Simulation summary

(110) monoclinic GdNbO4 surface (space group C2/c, no. 15), t_film = 14.4 Å
functional: HSE06
largest on-site spin moment: 6.942 μB

trigonal TiMo3C2N2 (space group P3m1, no. 156)
functional: HSEsol
largest on-site spin moment: 0.496 μB

(100) orthorhombic Mn3Ga2Al surface (space group Cmmm, no. 65), t_film = 7.6 Å
functional: r2SCAN
largest on-site spin moment: 3.931 μB

AgCuF6 (space group R-3)
functional: PBEsol+SOC
remark: doubtful: the run may have ended in a false, metastable or unconverged electronic or spin state
largest on-site spin moment: 0.001 μB

InNiO3 (space group R3c), (11-20) surface, 10.4 Å film
functional: PBEsol+U
largest on-site spin moment: 1.244 μB

tetragonal CeTeF (space group P4/nmm, no. 129)
functional: HSE06
largest on-site spin moment: 0.985 μB

Ba2CoB2O6 (space group C2/m), (100) surface, 8.3 Å film
functional: PBEsol
remark: not the ground state
largest on-site spin moment: 2.472 μB

Zr2VSe6 (space group R-3)
functional: HSE06+D3(BJ)
largest on-site spin moment: 1.190 μB

triclinic Ba2LaRuO6 (space group P-1, no. 2), substitutional Y on the Ba site (Y_Ba), 1/6 substitution
functional: HSE06
remark: not the ground state; doubtful: differences from other cells or methods may come from unequal k-meshes, smearings or other settings
largest on-site spin moment: 1.875 μB

trigonal YH6Cu3O6Cl3 (space group P-3m1, no. 164)
functional: optPBE-vdW
remark: not the ground state
largest on-site spin moment: 0.631 μB

NaCl-type NdP
functional: PBEsol
remark: doubtful
largest on-site spin moment: 2.998 μB
experiment: ordered moment = 1.83 μB (for Nd, powder neutron diffraction)

GdScGe (space group I4/mmm), (100) surface, 4.2 Å film
functional: HSE06
largest on-site spin moment: 7.309 μB

(010) monoclinic CuHgO2 surface (space group C2/m, no. 12), t_film = 6.0 Å
functional: PBEsol
largest on-site spin moment: 0.000 μB

FeCoNi3 (space group P3m1), Ru substituting for Co (next to 6 Co, 3 Fe and 3 Ni), 25% Ru
functional: r2SCAN
largest on-site spin moment: 2.789 μB

BaFeS2O8 (space group P-3)
functional: r2SCAN
largest on-site spin moment: 3.593 μB

monoclinic TiMn2S6 (space group C2/m, no. 12), two-dimensional structure, layer number N = 1
functional: HSE06
largest on-site spin moment: 3.354 μB

monoclinic Cr2AlInSe6 (space group Cm, no. 8)
functional: HSE12s
largest on-site spin moment: 3.265 μB

(001) tetragonal LiUN2 surface (space group I4_1/amd, no. 141), t_film = 8.3 Å
functional: HSE06
largest on-site spin moment: 0.887 μB

rhombohedral BiFeO3 (space group R3c)
functional: rMS-RPBEl
largest on-site spin moment: 3.898 μB
experiment: ordered moment = 3.9 μB (for Fe, give or take 0.2, including the spin that spreads onto neighbouring oxygen, at 5 K, by inelastic neutron scattering, on a single crystal)

(010) rhombohedral HNiOCl surface (space group R3m, no. 160), t_film = 9.7 Å
functional: PBEsol+U
largest on-site spin moment: 1.725 μB

rhombohedral InCoF6 (space group R-3, no. 148)
functional: LDA+U
largest on-site spin moment: 3.162 μB

NiSnF6 (space group R-3)
functional: PBEsol
largest on-site spin moment: 1.689 μB

cubic Cs2UBr6 (space group Fm-3m, no. 225)
functional: TPSSh
largest on-site spin moment: 2.074 μB

(100) tetragonal UOS surface (space group P4/nmm, no. 129), t_film = 5.6 Å
functional: r2SCAN
largest on-site spin moment: 2.142 μB

Na2MnSnBr6 (space group R3)
functional: PBEsol
largest on-site spin moment: 4.438 μB

CdIn15Se16 (space group P3m1)
functional: GAM
remark: doubtful: the moment doesn't fit the electron count, so bands are partly filled on this k-mesh
largest on-site spin moment: 0.030 μB

monoclinic Ga3Al5P5As3 (space group Cm, no. 8), neutral vacancy on the P sublattice (V_P) (site 4 of 5), supercell of 32 atoms
functional: r2SCAN
largest on-site spin moment: 0.112 μB

(110) inverse Heusler Fe2CoSi surface (space group F-43m, no. 216), t_film = 7.8 Å
functional: BEEF-vdW
largest on-site spin moment: 2.690 μB

(001) tetragonal UGeO4 surface (space group I4_1/a, no. 88), t_film = 5.5 Å
functional: PBEsol
largest on-site spin moment: 1.968 μB

delafossite YCuO2 (space group R-3m), Rh substituting for Cu, 25% Rh
functional: r2SCAN
remark: doubtful: differences from other cells or methods may come from unequal k-meshes, smearings or other settings
largest on-site spin moment: 1.380 μB

Rb2AuCl (space group R-3m), S substituting for Cl, 1 in 7
functional: r2SCAN
remark: doubtful: two programs disagree under PBEsol
largest on-site spin moment: 0.858 μB

(110) monoclinic MnGa2O4 surface (space group C2/m, no. 12), t_film = 8.6 Å
functional: HSE06
remark: not the ground state
largest on-site spin moment: 4.377 μB